When trigonal Ge₂Y₂O₅ [P3̄m1] is calculated with DFT-LDA, the calculated energy gap is 0.39 eV.

When orthorhombic W₃TaS₈ [Pmm2] is calculated with rSCAN, the calculated energy gap is 0.00 eV.

We ran DFT-LDA on rhombohedral ScKSTe [R3m] ([112̄0] axis strained by +1.5%, remaining dimensions unchanged) and found that its calculated energy gap is 0.67 eV.

When monoclinic ordered GeS₀.₂₅Se₀.₇₅ [Pm] ((001)-plane biaxial strain: -0.5%) is calculated with GW (G0W0@PBE), the calculated energy gap is 0.94 eV. In the lab, GeS0.25Se0.75 (alloy, Pnma) shows a band gap of 1.27 eV (nanostructure, diffuse reflectance).

We ran PBE+U on NiHgF3 [Pm-3m] and found that its calculated energy gap is 0.00 eV.

When orthorhombic W₂TeO₉ [Cmmm] is calculated with DFT-LDA, the calculated energy gap is 0.50 eV.

When orthorhombic PtTiSi [Pnma] ((100)-plane biaxial strain: +2.4%) is calculated with r²SCAN, the calculated energy gap is 0.00 eV.

When 2H-tungsten disulfide [P6₃/mmc] is calculated with B3LYP, the calculated energy gap is 2.00 eV. When WS2 (P63/mmc) is measured, the band gap is 1.3 eV (approximate).

We ran GGA-PBEsol on Pb7S5Te2 [C2/m] and found that its calculated energy gap is 0.23 eV.

We ran HSE06@PBE on rhombohedral lithium hexafluoroaurate [R3̄] ((0001)-plane biaxial strain: +0.8%) and found that its calculated energy gap is 4.39 eV.

We ran LDA (VWN) on hexagonal AuHfGe [P6̄2m] (under 2 GPa pressure) and found that its calculated energy gap is 0.00 eV.

When monoclinic ordered GaAs₀.₂₅Sb₀.₇₅ [Cm] is calculated with r²SCAN (remark: doubtful: the gap is so narrow that the bands may be crossed or inverted), the calculated energy gap is 0.06 eV. Experimentally, GaAs0.25Sb0.75 (alloy, F-43m) has a band gap of 0.68 eV (polycrystal, 300 K, optical).

We ran GGA-PBE on hexagonal Pb₃Ga [P6₃/mmc] (+3% biaxial (0001) strain at constant perpendicular cell length) and found that its calculated energy gap is 0.00 eV.

We ran DFT-LDA on GaAl3P2As2 [Pm] and found that its calculated energy gap is 1.37 eV.

When orthorhombic ordered In₀.₈Ga₀.₂P [Imm2] (ε_[001] = -1.5%, uniaxial) is calculated with GGA-PBEsol, the calculated energy gap is 0.72 eV. In experiments on unstrained In0.8Ga0.2P (alloy, F-43m), the band gap is 1.54 eV (single crystal, 300 K, direct, absorption).

When monoclinic Ge₂SiN₄ [P2₁/m] is calculated with PBE0@PBE, the calculated energy gap is 5.20 eV.